Crystal & Symmetry & System & Method & Remark & Result & expt. \\
\hline
rutile SnO2 & P42/mnm & neutral F interstitial, 24-atom cell & DFT (LDA) & - & calculated maximum gap around the Fermi energy 0.274 eV; calculated energy gap between occupied and unoccupied states 0.274 eV & SnO2 (P42/mnm): band gap = 3.5 eV (n-type electrode) \\
β-TaNO & P2₁/c, no. 14 & F_O, 1 in 8 & BLYP & doubtful: it includes the strain energy of another functional's geometry & substitution energy E_sub 0.55 eV & - \\
Cd-In compound CdIn & P4/nmm, no. 129 & (110) surface, 4.5 Å film & PET-OMAD-S (machine-learned potential) & - & surface energy σ 0.52 J m-2 & - \\
Sn₅Si₃ (tin silicide) & P4̄3m, no. 215 & - & DFT (PBE) & - & formation energy per atom 0.14 eV/atom & - \\
In₂Ga₃AlN₆ (indium gallium aluminum nitride) & P3m1, no. 156 & - & DFT (r2SCAN) & - & lattice parameter along the a axis 3.281 angstrom; lattice parameter c 16.17 angstrom & - \\
CoNiTe4 & P-3m1 & - & MACE-MPA-0 (machine-learned potential) & - & min. optical phonon freq. at Γ (imag. as negative) 22.89 cm^-1 & - \\
indium monosulfide (InS) & P6₃/mmc, no. 194 & sheet, 1 layer & DFT (LDA) & - & calculated band-gap energy 1.68 eV & bulk InS (Pnnm): band gap = 1.9 eV (single crystal, 300 K, optical measurements) \\
Ti6BSi2 & P-62m & - & MACE-MPA-0 (machine-learned potential) & - & formation energy per atom -0.66 eV/atom & - \\
Ga₄InP₃As₂(112̄0) surface & R3m, no. 160 & 4.0 Å film & DFT (PBE) & - & electron affinity (EA) 3.54 eV & - \\
MoPAs & Cmc21 & - & DFT (r2SCAN) & doubtful: it includes the strain energy of another functional's geometry & formation energy per atom -0.43 eV/atom & - \\
BiSb3Se6 & - & Sn substituting for Sb (site 1 of 3) in a sheet, 1 in 6 & DFT (LDA) & doubtful: the moment doesn't fit the electron count, so bands are partly filled on this k-mesh & net spin magnetisation per cell 0.532 Bohr magnetons; largest local magnetic moment (spin contribution) 0.090 Bohr magnetons & - \\
wurtzite mercury selenide(112̄0) surface & - & 10.9 Å film & DFT (PBEsol) & - & calculated lowest direct bandgap 0.524 eV & bulk HgSe (F-43m): band gap = 0.0 eV (zero-gap material) \\
hexagonal cadmium selenide(112̄0) surface & - & 4.3 Å film & PBE+D3(BJ) & - & VBM depth below vacuum 6.00 eV & CdSe (P63mc): ionisation energy = 6.62 eV (photoemission) \\
Cd₃HgZnSe₅ (cadmium mercury zinc selenide) & Cm, no. 8 & - & DFT (r2SCAN) & - & lattice parameter along the a axis 7.402 angstrom; cell parameter along the b axis 21.37 angstrom; lattice parameter c 7.406 angstrom; volumetric mass density 5.999 g/cc; average nearest-neighbor distance 2.567 angstrom; cell angle beta (conventional cell) 109.4 ° & - \\
MoPI & P6₃mc, no. 186 & sheet, 2 layers & r²SCAN+D3(BJ) & - & energy of cleavage 1.04 J m-2 & - \\
CdMgCa₂N₂I₂ & Cmm2, no. 35 & neutral Mg_Ca, 32-atom cell, from the pure elements & DFT (PBE) & doubtful: it includes the strain energy of another functional's geometry & formation enthalpy 0.65 eV & - \\